DFT results

| compound | symmetry | case | theory | remark | result | observed |
|---|---|---|---|---|---|---|
| RuPtNiAl3 | P4mm | - | PBEsol | - | lowest optical phonon at the zone centre (negative if imaginary) 96.20 cm⁻¹; resistivity from phonons at 300 K (in the basal plane) 10.21 μΩ cm; resistivity from phonons at 300 K (along c) 15.72 μΩ cm; electron-phonon coupling constant λ 0.310; electrons' mean free path at 300 K 17.70 nm | - |
| In2BAlAs4 | R3m | - | PET-OMAD-S (machine-learned potential) | without LO-TO splitting | highest zone-center phonon 602 cm-1 | - |
| RhCu2Zn3 | P4/mmm | - | r²SCAN | - | resistivity times mean free path, ρλ (along c) 10.26 10⁻¹⁶ Ω m² | - |
| SnSi3 | Fmm2 | - | r²SCAN | without LO-TO splitting | highest zone-center phonon 484 cm-1 | - |
| CsCl-type CsI | Pm-3m | at 1 GPa | PET-OMAD-S (machine-learned potential) | - | volume 42.5 Å³/atom | CsI (Pm-3m) at ambient pressure: volume = 47.62 Å³/atom (diffraction) |
| ZnHfO3 | R3c | uniaxially strained by +1.5% along [1-100], zero transverse strain | CHGNet 0.3.0 (machine-learned potential) | - | energy relative to the unstrained cell 2.320 meV/atom; uniaxial stress, positive in tension 4.093 GPa | - |
| BeZn4S2Se3 | R3m | - | PBEsol | - | volume 20.1 Å³/atom | - |
| SrCaBeP2 | Cmc21 | - | PET-MAD-S 1.6 (machine-learned potential) | - | bulk modulus 57 GPa | - |